Simulation summary

* HfZrTi$_2$O$_8$ (I$\bar{4}$, #82), -1.2% biaxial strain in the (001) plane: PBE volume 10.8 Å³/atom
* HfGe2SiO8 (Pmmm): SevenNet-l3i5 (machine-learned potential) (remark: without LO-TO splitting) highest zone-center phonon frequency 881 cm-1
* WMo$_3$N$_4$ (P$\bar{3}$m1, #164), +2% biaxial strain in the (0001) plane: LDA theoretical band gap 0.00 eV
* Mn$_2$Au$_3$Ni$_3$ (P$\bar{4}$m2, #115), on the lattice of Mn2Pd3Ni3: PBE largest spin moment on one atom 3.777 μB
* CdCl2-type nickel chloride (R$\bar{3}$m, #166): rev-vdW-DF2 largest spin moment on one atom 1.422 μB; vs observed: ordered moment = 2.11 μB (CdCl2 type, for Ni)
* GeSi$_{11}$ (P$\bar{4}$m2, #115): r2SCAN (remark: doubtful) mean electron effective mass 0.26 m_e
* LaPtAl$_3$ (I4mm, #107): r2SCAN formation energy -0.93 eV/atom
* phosphorus, 2D sheet: HSE06@PBE theoretical band gap 2.66 eV
* zinc selenide (P4/nmm, #129), +3% biaxial strain in the (001) plane: PET-MAD-S 1.6+D3(BJ) (machine-learned potential) energy relative to the unstrained cell 7.177 meV/atom, mean in-plane stress, positive in tension 1.656 GPa
* Cs2OsBr6 (Fm-3m): LDA volume 30.0 Å³/atom
* TiMoC (P3m1, #156), +1.2% biaxial strain in the (10-10) plane: PET-OMat-S (machine-learned potential) (remark: doubtful: the cells may differ in a second way, such as a distortion that only some of them made, so their differences needn't come from the stated change) energy relative to the unstrained cell 3.747 meV/atom, mean in-plane stress, positive in tension 4.165 GPa
* Cs$_2$ZrF$_4$Br$_2$ (P4/mmm, #123): r2SCAN volume 26.0 Å³/atom
* RbSr$_3$AsSe$_2$ (P4/mmm, #123), -1% biaxial strain in the (001) plane: PBEsol density of states within about 0.2 eV of the Fermi level 0.243 states/eV per atom, energy relative to the unstrained cell 2.161 meV/atom, mean in-plane stress, positive in tension -0.796 GPa
* AlCu (P$\bar{6}$m2, #187), -1% uniaxial strain along [1-100]: MACE-MPA-0 (machine-learned potential) energy relative to the unstrained cell 0.531 meV/atom, uniaxial stress, positive in tension -1.269 GPa
* HfMnSi (Pnma, #62): PBE density of states within about 0.4 eV of the Fermi level 0.671 states/eV per atom, spin polarisation near the Fermi level 16.07 %, largest spin moment on one atom 1.832 μB
* CaSrTi$_2$O$_6$ (P4mm, #99): PBE+U theoretical band gap 2.20 eV
* PbHg$_5$Se$_6$ (P3m1, #156): HSE06+D3(BJ) theoretical band gap 0.43 eV
* cadmium tin phosphide (P3m1, #156), +1.5% uniaxial strain along [11-20]: revTPSS density of states within about 0.2 eV of the Fermi level 0.139 states/eV per atom
* BaPbTiSnO$_6$ (P4$_2$/mmc, #131): SevenNet-l3i5+D3(BJ) (machine-learned potential) formation energy -2.33 eV/atom
* CoNiAl (I4mm, #107): SevenNet-l3i5 (machine-learned potential) (remark: doubtful: it relaxed to a cell whose proportions differ from the given one's by over 8%) volume 11.6 Å³/atom
* Hf3Nb3C4 (P3m1), at 4 GPa: r2SCAN theoretical band gap 0.00 eV
* 2H-WSe2 (P63/mmc), -1% biaxial strain in the (0001) plane: LDA volume 19.3 Å³/atom; vs observed: unstrained WSe2 (P63/mmc): volume = 20.15 Å³/atom (diffraction)
* Ga$_2$PSb (P$\bar{4}$m2, #115), on the lattice of In2PSb: LDA lowest optical phonon at the zone centre (negative if imaginary) 75.03 cm⁻¹
* Cd$_4$S$_3$Se (R3m, #160), +1% biaxial strain in the (0001) plane: Stillinger-Weber (force field) energy relative to the unstrained cell 2.061 meV/atom, mean in-plane stress, positive in tension 1.278 GPa
* B2 CoAl (Pm-3m), at 3 GPa: CHGNet 0.3.0 (machine-learned potential) volume 11.4 Å³/atom
* Zr$_3$Mg (Pm$\bar{3}$m, #221): PBE density 5.518 g/cm³, mean distance to the nearest neighbour 3.165 Å, lattice constant a 4.476 Å, mean distance from the Mg site to its 12 nearest neighbours 3.165 Å
* Cs3Sb (Fm-3m), at 2 GPa: r2SCAN+D3(BJ)-ATM lowest optical phonon at the zone centre (negative if imaginary) 58.82 cm⁻¹, mean electronic relative permittivity 6.933, long-wavelength refractive index (mean over directions) 2.633, birefringence (extraordinary less ordinary index) 0.000; vs observed: Cs3Sb (phase not stated) at ambient pressure: refractive index = 0.378 (at 206 nm)
* Ge$_3$Si (P$\bar{6}$m2, #187): HSE06 theoretical smallest direct gap 0.957 eV
* WSSe, sheet: r2SCAN (remark: doubtful) work function 5.03 eV
* ZrSiC$_2$ (P3m1, #156): PW91 (remark: doubtful) hole mass (harmonic mean over directions) 3.746 m_e
* MnFeNi$_6$ (P4/mmm, #123), +2.4% biaxial strain in the (110) plane: PBE strain normal to the (110) plane -1.300 %
* rutile GeO2 (P42/mnm), at 16 GPa: LDA static dielectric constant 11.5; vs observed: GeO2 (P42/mnm) at ambient pressure: static permittivity = 14.5 (single crystal, in the basal plane, infrared reflectance)